First-principles data

compound, space group, case, measured, theory, remark, result
(110) MgRhNiIn surface, F-43m, t_film = 8.8 Å, -, HSE06, -, electronic DOS in a window of about ±0.2 eV centered on the Fermi energy 0.393 states/eV per atom
(111) MgGa3 surface, Pm-3m, t_film = 9.5 Å, -, r²SCAN, "doubtful: the k-mesh, or the interpolation on it, may be too coarse", electronic DOS in a window of about ±0.2 eV centered on the Fermi energy 0.369 states/eV per atom
Ca2BiS, R-3m, "(11-20) surface, 6.0 Å film", -, LDA, doubtful, electronic DOS in a window of about ±0.2 eV centered on the Fermi energy 0.471 states/eV per atom
PtAg, Pmmn, -, -, GGA-PBEsol, -, electronic DOS in a window of about ±0.2 eV centered on the Fermi energy 0.467 states/eV per atom; mean carrier speed at the Fermi energy 6.969 10⁵ m/s
(10-10) MgCu2 surface, P6_3/mmc, t_film = 4.3 Å, -, r2SCAN+D3(BJ)-ATM, doubtful, electronic DOS in a window of about ±0.2 eV centered on the Fermi energy 0.375 states/eV per atom
BaMn2Ge2, I4/mmm, -, "ordered moment = 3.6 μB (for Mn, roughly, at 2 K, by neutron diffraction)", r²SCAN, -, electronic DOS in a window of about ±0.2 eV centered on the Fermi energy 0.620 states/eV per atom; electron spin polarization in an energy window around EF -2.17 %; maximum atom-resolved spin moment 3.273 Bohr magnetons
(11-20) NiBiTe surface, P3m1, t_film = 12.0 Å, -, LDA, -, electronic DOS in a window of about ±0.2 eV centered on the Fermi energy 0.437 states/eV per atom
(001) NbCo surface, Pnma, t_film = 5.0 Å, -, GAM, -, electronic DOS in a window of about ±0.2 eV centered on the Fermi energy 1.046 states/eV per atom
(11-20) Co2AgAl4 surface, R3m, t_film = 5.6 Å, -, r²SCAN, -, electronic DOS in a window of about ±0.2 eV centered on the Fermi energy 0.512 states/eV per atom; electron spin polarization in an energy window around EF -21.21 %; maximum atom-resolved spin moment 1.797 Bohr magnetons
Gd2Pd2In, P4/mbm, "(100) surface, 3.8 Å film", -, HSE06, doubtful, electronic DOS in a window of about ±0.2 eV centered on the Fermi energy 0.582 states/eV per atom
Zr2Ge, -, "(100) slab, roughly 10 Å in thickness, outermost Zr sites occupied by Ti", -, r²SCAN, -, electronic DOS in a window of about ±0.2 eV centered on the Fermi energy 0.801 states/eV per atom; electron spin polarization in an energy window around EF 4.30 %; maximum atom-resolved spin moment 1.140 Bohr magnetons
(11-20) RuPt surface, R-3m, t_film = 8.1 Å, -, LDA, -, electronic DOS in a window of about ±0.2 eV centered on the Fermi energy 1.607 states/eV per atom